Simulation summary

MnNiPdSe6 [P312] by HSE06 (remark: not the ground state) → calculated energy band gap 0.00 eV
InS [Fmm2] by PBEsol+D3(BJ) (remark: without LO-TO splitting) → top zone-centre optical mode 301 1/cm; vs observed: InS (Pnnm): highest zone-centre phonon = 317.6 cm⁻¹ (single crystal, 300 K, Raman scattering)